First-principles data

Q: What does hybrid DFT (HSE06) give for Ta3TiSi2 in Fmm2?
A: The density of states within about 0.2 eV of the Fermi level is 0.462 states/eV per atom.

Q: What does PET-OMat-S (machine-learned potential) give for Heusler GaMnCo2 in Fm-3m (+4.5% uniaxial strain along [111])?
A: The lowest optical phonon at the zone centre (negative if imaginary) is 193.0 cm⁻¹.

Task: estimate the DFT (PBEsol) result for Mg2Be2Se3Te in R3m (remark: doubtful).
Answer: mean electron mass 0.20 electron masses

Q: What does DFT-LDA give for HfPt5 in Cmmm?
A: The density of states within about 0.2 eV of the Fermi level is 0.744 states/eV per atom.

Task: estimate the DFT (r2SCAN) result for 33R-SiC in R3m (-1.5% biaxial strain in the (0001) plane).
Answer: energy relative to the unstrained cell 9.384 meV/atom and mean in-plane stress, positive in tension -9.986 GPa

Q: What does PET-OMat-S (machine-learned potential) give for Hg3MgO4 in Cmmm?
A: The volume is 14.0 Å³ per atom.

Q: What does DFT (r2SCAN) give for SrSn4 in I4/mmm (remark: without LO-TO splitting)?
A: The top optical phonon is 164 cm⁻¹.

Task: estimate the DFT-LDA result for HgNa2SiS4 in I-42m.
Answer: calculated band gap 1.28 eV

Task: estimate the DFT (PBEsol) result for ScAuCs2H6 in Cm.
Answer: lowest optical phonon at the zone centre (negative if imaginary) 31.81 cm⁻¹, mean electronic relative permittivity 3.591 and long-wavelength refractive index (mean over directions) 1.895

Task: estimate the PET-OMat-S (machine-learned potential) result for VAl3Fe6Si2 in Cmmm.
Answer: volume 11.2 Å³ per atom

Task: estimate the hybrid DFT (HSE06) result for AlTa2C in R-3m.
Answer: density of states within about 0.2 eV of the Fermi level 0.566 states/eV per atom and mean Fermi velocity 4.852 10⁵ m/s

Task: estimate the rVV10 result for BiIn2SbS2 in Cm (-3% uniaxial strain along [010], other dimensions held).
Answer: lowest optical phonon at the zone centre (negative if imaginary) 41.36 cm⁻¹

Task: estimate the LAK result for Ga4BAs3Sb2 in R3m (remark: doubtful: it includes the strain energy of another functional's geometry).
Answer: energy of formation -0.10 eV per atom

Q: What does PET-OMat-S (machine-learned potential) give for LaNiB2 in Amm2?
A: The energy of formation is -0.24 eV per atom.

Task: estimate the DFT (r2SCAN) result for HfIr2Ga in I4/mmm (-1.6% biaxial strain in the (001) plane).
Answer: lowest optical phonon at the zone centre (negative if imaginary) 122.9 cm⁻¹

Q: What does MS-PBEl give for B2 RhMn (remark: not the ground state)?
A: The density of states within about 0.4 eV of the Fermi level is 1.008 states/eV per atom and the largest spin moment on one atom is 3.844 μB.
When RhMn (tetragonal CuAu (L1_0) type, P4/mmm) is measured, the ordered moment is 2.3 μB (for Mn, 77 K, neutron diffraction).

Task: estimate the G0W0+BSE result for TlPbCsCl6 in P312.
Answer: binding energy of the lowest direct exciton 1.424 eV, energy of the lowest bright exciton 3.491 eV and refractive index at 589 nm with excitons 1.762

Q: What does vdW-DF-C09 give for Al8YSr3 in P3m1 (on the lattice of Ca3YAl8)?
A: The density of states within about 0.4 eV of the Fermi level is 0.533 states/eV per atom.

Task: estimate the DFT (PBEsol) result for AlSc2Ga2N5 in R3m (at 9 GPa).
Answer: static permittivity 38.7

Q: What does DFT-LDA give for CrSiTe3 in R-3?
A: The net moment is 0.60 μB per atom.
As measured, it has a saturation moment per atom of 0.56 μB (single crystal, 2 K, vibrating sample magnetometry).

Q: What does DFT (r2SCAN) give for Ru3CN2 in Amm2 (on the lattice of Ta3CN2)?
A: The mean distance to the nearest neighbour is 1.952 Å and the mean distance from the Ru site to its first shell of neighbours is 2.167 Å.

Q: What does DFT (r2SCAN) give for L12 Al3Zr (at 3 GPa)?
A: The volume is 16.6 Å³ per atom.
When Al3Zr (I4/mmm) at ambient pressure is measured, the volume is 17.34 Å³/atom (diffraction).

Task: estimate the DFT (PBEsol) result for CsH2SI in Pmma (remark: without LO-TO splitting).
Answer: top optical phonon 2321 cm⁻¹

Q: What does DFT (PBEsol) give for MgBeSn2As4 in I-4?
A: The elastic Debye temperature is 281.2 K.

Q: What does hybrid DFT (HSE06) give for Ir3Ti2La in P4/mmm?
A: The bulk modulus is 185 GPa.

Q: What does vdW-DF-C09 give for Ni3FeAl4 in P4/mmm?
A: The density of states within about 0.2 eV of the Fermi level is 0.599 states/eV per atom.

Q: What does DFT (PBEsol) give for ZnCuPd in I4mm?
A: The lowest optical phonon at the zone centre (negative if imaginary) is 165.0 cm⁻¹.

Task: estimate the OFR2 result for GaNa4I5 in C2/m.
Answer: energy of formation -1.28 eV per atom

Task: estimate the PET-MAD-S 1.6 (machine-learned potential) result for YBaSe2F in P4/mmm.
Answer: shear modulus (Hill average) 32.22 GPa, Young's modulus (Hill average) 81.55 GPa, elastic constant C11 122.3 GPa, elastic constant C12 30.96 GPa, elastic constant C13 15.62 GPa and elastic constant C33 153.2 GPa

Task: estimate the MS-PBEl result for VPdNi2Ge2 in P4mm (at 5 GPa).
Answer: density of states within about 0.2 eV of the Fermi level 0.762 states/eV per atom

Q: What does sX-LDA give for wurtzite CdTe in P63mc (+0.5% uniaxial strain along [0001])?
A: The calculated smallest direct gap is 1.338 eV, the energy relative to the unstrained cell is 0.072 meV/atom and the uniaxial stress, positive in tension is 0.276 GPa.
Experiment gives CdTe (wurtzite, P63mc) a band gap of 1.53 eV (nanostructure, micro-photoluminescence).

Q: What does DFT (r2SCAN) give for GaAlAsSb in R3m (+4.5% shear strain between [11-20] and [0001])?
A: The lowest optical phonon at the zone centre (negative if imaginary) is 41.40 cm⁻¹.